Simulation summary

We ran r2SCAN+rVV10 on TaTe4 (space group P4/mcc) and found that its V/N is 29.4 Å³ per atom. As measured, TaTe4 (P4cc) has a volume of 28.89 Å³/atom (diffraction).
When Ca1 N3 Sc1 Zr1 (space group P3m1) is calculated with r²SCAN, the ΔHf is -1.86 eV/atom.
When Li4 O6 Sb1 Sc1 (space group C2) is calculated with DD-r2SCANH with spin-orbit coupling, the calculated energy band gap is 7.13 eV.
We ran r2SCAN+rVV10 on Ge1 Mn2 Ni1 O6 (space group R-3) and found that its mass density is 5.75 g/cc, its energy relative to competing phases is 19 meV per atom and its cohesive energy Ec is 5.17 eV/atom.
When Co1 O7 Re1 V1 (space group Cmc21) is calculated with r2SCAN+U (remark: the magnetic order is undecided), the net magnetization is 0.30 Bohr magnetons per atom.
When iron arsenide (space group P4/nmm) is calculated with r²SCAN, the ΔHf is 0.10 eV/atom. Measurements on FeAs (westerveldite, Pnma) find a formation enthalpy of -43.51 kJ/mol (298.15 K).
We ran r²SCAN on K2CrTe2 (space group C2/m) and found that its largest site-resolved magnetic moment is 3.68 μ_B, its μ_0M_s is 0.26 T and its magnitude of the spin polarisation P at the Fermi energy is 100 %.
We ran r²SCAN on Cs2 F6 Ga1 Na1 (space group Fm-3m) and found that its net magnetization is 0.00 Bohr magnetons per atom.
We ran r2SCAN+rVV10 on Cl2 Cs2 I2 Pd1 (space group Cmce) and found that its V/N is 37.0 Å³ per atom.
When Nb1 Te4 Tl3 (space group I-43m) is calculated with r²SCAN, the calculated energy band gap is 1.65 eV.
We ran r2SCAN+U on Cs1 F6 K1 Ni2 (space group P4/mmm) and found that its ΔHf is -2.62 eV/atom.
When B33 nitinol (space group Cmcm) is calculated with r²SCAN, the mass density is 6.54 g/cc, the energy relative to competing phases is -32 meV per atom, the cohesive energy Ec is 5.07 eV/atom and the D(EF) is 0.38 per eV per atom. In experiments on TiNi (austenite, Pm-3m), the density is 6.45 g/cm³ (typical value for wire).